- rock-salt mercury sulfide [Fm-3m, No. 225]: r2SCAN crystallographic density D_x 9.189 g cm⁻³, mean NN distance 2.760 Å, cell length a 5.520 Å, ⟨d⟩ from the Hg site to its 6 NNs 2.760 Å; vs experiment: HgS (cinnabar, P3121): density = 8.176 g/cm³
- InBPSb [P21/m]: HSE06 frequency of the lowest Γ-point optical mode (negative values denote imaginary frequencies) -185.6 1/cm
- MgCd3B8 [P6/mmm, No. 191]: BEEF-vdW atomic volume 10.9 Å³ per atom
- PtSiP2 [P-4m2]: LDA (remark: without LO-TO splitting) top zone-centre optical mode 518 1/cm
- KCsO [P4/nmm, No. 129]: r2SCAN formation energy per atom -0.97 eV per atom
- tetragonal barium peroxide [I4/mmm, No. 139], +4.5% shear strain between [001] and [110]: HSE06 mean NN distance 1.878 Å, minimum first-shell coordination distance d_min of Ba 2.697 Å, distance from barium to the furthest atom in its first coordination sphere 2.795 Å
- calcium metavanadate (CaV2O6) [C2/m, No. 12], +1% uniaxial strain along [001]: HSE06 calculated energy gap 4.51 eV
- NaGaI4 [I-4]: GW (G0W0 from r²SCAN) calculated minimum vertical band gap 5.520 eV
- WPdPt [Cmcm, No. 63], +2.4% biaxial strain in the (100) plane: PET-MAD-S 1.6 (machine-learned potential) (remark: without LO-TO splitting) top zone-centre optical mode 218 1/cm
- Cu4SnSiS6 [Cm]: HSE06 calculated energy gap 1.54 eV; vs experiment: Cu2Sn0.5Si0.5S3 (alloy, Cc): band gap = 1.4 eV
- NaLi2MoF6 [R-3, No. 148], -1.5% uniaxial strain along [0001]: TASK largest atomic spin magnetic moment 2.711 Bohr magnetons
- sodium hydrogen sulfide (NaHS) [C2, No. 5]: HSE06 calculated minimum vertical band gap 4.402 eV
- TiCuAl [Imma]: BEEF-vdW atomic volume 14.9 Å³ per atom
- AsSeBr [P2_1/m, No. 11]: rev-vdW-DF2 atomic volume 26.9 Å³ per atom
- In2AlBSb4 [Amm2]: HSE06 (remark: doubtful: it includes the strain energy of another functional's geometry) formation energy per atom 0.08 eV per atom
- ZrV5 [Cmmm, No. 65]: PBEsol frequency of the lowest Γ-point optical mode (negative values denote imaginary frequencies) 52.79 1/cm
- chalcopyrite CuBS2, +2% biaxial strain in the (110) plane: WC calculated energy gap 1.92 eV; vs experiment: unstrained CuBS2 (I-42d): band gap = 3.61 eV (powder, UV-Vis diffuse reflectance)
- KNaCdSn [F-43m, No. 216]: PBEsol frequency of the lowest Γ-point optical mode (negative values denote imaginary frequencies) 85.25 1/cm
- Cu4SnPbTe6 [Cm, No. 8]: r2SCAN average distance d_avg from Sn to the 4 nearest atoms 2.828 Å, average distance d_avg from Pb to the 4 nearest atoms 2.958 Å
- Mg3CdO4 [Pmmm, No. 47]: DD-RSH-CAM calculated energy gap 5.05 eV
- Mo6IrPt [Pm-3, No. 200]: PET-OMAD-S (machine-learned potential) K_0 274 GPa
- Sr4SbBiO [I4mm, No. 107]: r2SCAN formation energy per atom -1.77 eV per atom
- Mg4ZnO5 [Immm], at 8 GPa: HSE06 calculated energy gap 5.50 eV
- TiAlC [P4/nmm, No. 129]: PBEsol ρ_0λ within the basal plane 9.550 10⁻¹⁶ Ω m², out-of-plane (c-axis) ρλ product 8.200 10⁻¹⁶ Ω m², Poisson's ratio from the Hill-averaged bulk and shear moduli 0.394
- ScInGaN3 [P3m1, No. 156], +0.75% uniaxial strain along [0001]: r2SCAN cell length a 3.173 Å, lattice parameter c 7.736 Å, crystallographic density D_x 6.684 g cm⁻³, mean NN distance 2.218 Å, minimum first-shell coordination distance d_min of In 2.299 Å, distance from indium to the furthest atom in its first coordination sphere 2.317 Å
- zinc tin phosphide (ZnSnP2) [P-4m2, No. 115], +1% biaxial strain in the (001) plane: HSEsol calculated energy gap 1.21 eV; vs experiment: ZnSnP2 (chalcopyrite, I-42d): band gap = 1.45 eV (300 K, direct, undoped)
- SrRhZn [P-6m2, No. 187]: vdW-DF atomic volume 24.6 Å³ per atom
- Al6WO12 [R-3, No. 148]: r²SCAN+D3(BJ)-ATM mean electronic dielectric constant ε_∞ 3.961, mean long-wavelength refractive index 1.990, Δn (n_e − n_o) -0.035
- NaIrSe2 [R3m]: GW (G0W0 from r²SCAN) calculated energy gap 1.36 eV
- Ti2Sn2Te3SSe4 [P1, No. 1]: TASK conduction-band effective mass 0.62 mₑ
- Cd2Zn3Se4Te [R3m, No. 160]: PBEsol frequency of the lowest Γ-point optical mode (negative values denote imaginary frequencies) 21.49 1/cm
- Ba3Be3AsP2H3 [R3]: MACE-MPA-0 (machine-learned potential) formation energy per atom -0.67 eV per atom